[HSE06] rubidium niobate (RbNbO3) [#99]: theoretical lowest direct bandgap = 4.072 eV
[PBE0-1/3] KTlS3 [Cmc21]: theoretical lowest direct bandgap = 2.744 eV
[PBEsol+SOC] Ag1 Ga1 Te4 Zn2 [#121]: theoretical lowest direct bandgap = 0.411 eV
[DD-r²SCANH] yttrium hafnate (Y2Hf2O7) [#12]: theoretical lowest direct bandgap = 7.443 eV
[LDA] As1 B5 Bi2 P2 [#5], at a pressure of 10 GPa: theoretical lowest direct bandgap = 1.584 eV
[HSE06+D3] Br2 Cl1 I1 [#12], -3% biaxial strain parallel to (001): theoretical lowest direct bandgap = 2.255 eV, strain-induced change in total energy = 3.052 meV atom⁻¹, mean in-plane stress σ_∥ (positive = tensile) = -0.443 GPa
[r²SCAN+D3(BJ)] 4H-tin(IV) sulfide: theoretical lowest direct bandgap = 1.887 eV; vs measured: SnS2 (CdI2 type, P-3m1): smallest direct gap 2.88 eV (single crystal, forbidden direct transitions, optical absorption)
[HSE06] Cd5 Se6 Zn1 [#156], keeping the Cd5ZnS6 lattice: theoretical lowest direct bandgap = 1.834 eV
[revPBE0] Ag1 La1 O3 [#40]: theoretical lowest direct bandgap = 3.574 eV, shear modulus (VRH average) = 49.70 GPa, VRH Young's modulus = 129.1 GPa, Poisson's ratio ν_H in the Hill approximation = 0.298, polycrystalline longitudinal elastic wave velocity v_l = 5.182 km/s, v_t (polycrystal) = 2.778 km/s
[HSE06+D3] Br2 S2 Zr1 [#12], +1% biaxial strain parallel to (001): theoretical lowest direct bandgap = 2.416 eV, strain-induced change in total energy = 1.242 meV atom⁻¹, mean in-plane stress σ_∥ (positive = tensile) = 0.797 GPa
[CAM-B3LYP] zinc(II) sulfide (ZnS) [#186], under uniaxial strain of +0.5% in the [1-100] direction: theoretical lowest direct bandgap = 5.978 eV; vs measured: unstrained ZnS (zinc-blende, F-43m): band gap 3.67 eV (298 K, direct, optical absorption)
[HSE06] tungstenite (tungsten disulphide) [#194]: theoretical lowest direct bandgap = 2.243 eV; vs measured: smallest direct gap 2.0 eV (300 K, A exciton transition energy, exciton binding not added)
[MS2] zinc-blende magnesium selenide, +2.4% biaxial strain parallel to (001): theoretical lowest direct bandgap = 3.211 eV; vs measured: unstrained MgSe (zincblende, F-43m): band gap 4.0 eV
[HSE06] Ga1 Li2 O4 Rh1 [#10], keeping the Li2InRhO4 lattice: theoretical lowest direct bandgap = 3.367 eV
[HSE06] chalcopyrite beryllium silicon nitride, +1% biaxial strain parallel to (110): theoretical lowest direct bandgap = 4.893 eV
[HSE06] Cl1 I5 In2 K1 Sc1 [#1]: theoretical lowest direct bandgap = 2.964 eV
[HSE06] Cd1 Mg1 Te2 [#31]: theoretical lowest direct bandgap = 2.314 eV
[r2SCAN] Al1 Ga2 N3 [#164]: theoretical lowest direct bandgap = 3.229 eV; vs measured: Al1 Ga2 N3 (alloy, P63mc): band gap 4.09 eV (film, photoluminescence peak)
[HSE06] germanium ditelluride (GeTe2) [#152]: theoretical lowest direct bandgap = 1.060 eV
[DD-r²SCANH] PbZn3Se2Te2 [Cm]: theoretical lowest direct bandgap = 2.219 eV
[optPBE-vdW] Ca3 S1 Se2 [#164], at a pressure of 0.5 GPa: theoretical lowest direct bandgap = 2.969 eV
[HSE06] HfZr2C3 [P3m1], +1.6% biaxial strain in the (0001) plane: theoretical lowest direct bandgap = 0.902 eV, strain-induced change in total energy = 6.320 meV atom⁻¹, mean in-plane stress σ_∥ (positive = tensile) = 3.840 GPa
[r2SCAN] GaB2P2Sb [P3m1]: theoretical lowest direct bandgap = 0.637 eV
[evGW@r²SCAN] Cs2NaAlF6 [Fm-3m]: theoretical lowest direct bandgap = 12.20 eV